[HSE06+D3(BJ)] monoclinic C6H5N3OS [P2_1], at 4 GPa: calculated direct gap Eg,dir = 3.367 eV
[mBJ] rhombohedral TlYbO2 [R-3m] (remark: 4f levels left out): calculated direct gap Eg,dir = 1.993 eV
[sX-LDA] Pt5S8Se2 [P-3m1]: calculated direct gap Eg,dir = 1.069 eV
[HSE] monoclinic Cu2GeS3 [Cc], -3% biaxial strain in the (100) plane, other dimensions held: calculated direct gap Eg,dir = 1.701 eV; vs experiment: unstrained Cu2GeS3 (Cc): band gap 1.65 eV (powder, 295 K, quantum-efficiency edge)
[DFT-LDA] orthorhombic BaLaCuS2Se [Cmcm]: calculated direct gap Eg,dir = 1.375 eV
[r²SCAN] tetragonal Nb2Rh2AlSb [I-42d], on the lattice of Nb2Rh2InSb: calculated direct gap Eg,dir = 0.431 eV
[HSE] monoclinic Cu6V2S4TeSe3 [Cm], +0.5% biaxial strain in the (001) plane: calculated direct gap Eg,dir = 1.813 eV
[GW (G0W0 from r²SCAN)] Li8Se3SO16 [P2]: calculated direct gap Eg,dir = 7.597 eV, median energy of optical transitions = 14.55 eV
[vdW-DF2] monoclinic Sr6AsP2At3 [C2/m], -2% uniaxial strain along [100]: calculated direct gap Eg,dir = 1.521 eV
[GW (G0W0 from r²SCAN)] monoclinic C10H8N2S2 [P2_1/c], at 1 GPa: calculated direct gap Eg,dir = 4.934 eV
[GW (G0W0 from PBE)] trigonal ScGaAl2O6 [P-3m1], +3% uniaxial strain along [0001], other dimensions held: calculated direct gap Eg,dir = 5.251 eV
[HSE06+D3(BJ)] trigonal HfW2S8 [P-3m1]: calculated direct gap Eg,dir = 1.421 eV